Calculated properties

Compound; Space group; System; Functional; Remark; Volume [Å³/atom]; expt.
HgZnF4; I41/amd; -; PET-OMat-S+D3(BJ) (machine-learned potential); -; 12.7; -
AsTaO4; Cmmm; under 3 GPa; DFT (LDA); -; 11.7; -
SrPbTi2O6; P4/mmm; at 9 GPa; PET-OMAD-S (machine-learned potential); -; 11.4; -
TiSiO4; F-43m; -; SevenNet-0 (machine-learned potential); -; 20.9; -
WMoSe2Te2; P-6m2; -; DFT (LDA); -; 21.5; -
L12 Ni3Fe; Pm-3m; at 5 GPa; DFT-r2SCAN; -; 10.6; Ni3Fe (Pm-3m) at ambient pressure: volume = 11.14 Å³/atom (diffraction)
HfTiN; Cmmm; under uniaxial strain of -1% in the [010] direction; PET-OMAD-S (machine-learned potential); -; 13.5; -
InGaSb2; P3m1; -1% biaxial strain in the (0001) plane; PET-OMat-S (machine-learned potential); -; 32.9; -
Zn7Cu3; C2; -; DFT-PBE; -; 13.7; -
W2IrNi; Pmmm; -; SevenNet-l3i5 (machine-learned potential); doubtful: it relaxed to a cell whose proportions differ from the given one's by over 8%; 14.5; -
LaAgO2; R-3m; under 10 GPa; revPBE+D3(BJ); -; 17.6; -
MnFe6Pt; P4/mmm; -; MACE-MPA-0 (machine-learned potential); -; 12.1; -
PdAg3; I4/mmm; under uniaxial strain of +3% in the [001] direction; DFT-PBE; -; 17.2; -
MgCuPBr; Pmm2; -; DFT-PBEsol; -; 22.7; -
AgAuPdSn; Pm; -; vdW-DF-cx; -; 17.9; -
BaSrHf2Ag4Bi4; R3m; -; PET-OMat-S (machine-learned potential); -; 29.8; -
Li2W2O7; P-1; -; DFT-r2SCAN; -; 12.4; volume = 12.26 Å³/atom (diffraction)
α-GeTe; -; under biaxial strain of +1.6% in the (0001) plane; DFT-PBEsol; -; 26.7; unstrained GeTe (Fm-3m): volume = 27.16 Å³/atom (diffraction)
Li5Cl4Br; I4/mmm; under 8 GPa; PW91; -; 14.9; -
NaCl-type LaTe; -; -; DFT-r2SCAN; -; 34.2; volume = 33.11 Å³/atom (diffraction)
fcc Co; -; -; DFT (LDA); doubtful; 9.6; volume = 11.13 Å³/atom (diffraction)
MnPtAs; F-43m; -; DFT-PBE; -; 18.1; -
BaCaHf2O6; P4/mmm; under 10 GPa; DFT-r2SCAN; -; 13.3; -
NiCu; P-6m2; -; DFT (LDA); -; 10.4; -
Y2HfGeO7; Cm; -; DFT-PBEsol; -; 14.9; -
TaNbN2; C2; under biaxial strain of +1% in the (010) plane; DFT-PBE; -; 11.7; -
Fe2SSe; P21/m; -; DFT-PBE; -; 15.4; -
double perovskite La2CrFeO6; R-3; -; DFT-PBEsol; -; 11.6; -
In2SbAs; P-4m2; +3% uniaxial strain along [001]; DFT-PBE; -; 33.3; -
TiZrO4; R-3m; under 5 GPa; DFT-PBEsol; -; 9.8; -
ZrO2; Pnma; -; PET-OMAD-S (machine-learned potential); -; 20.9; ZrO2 (P21/c): volume = 11.73 Å³/atom (298 K, diffraction)
Ge2SiC; P-6m2; under 6 GPa; GFN1-xTB (tight binding); -; 15.9; -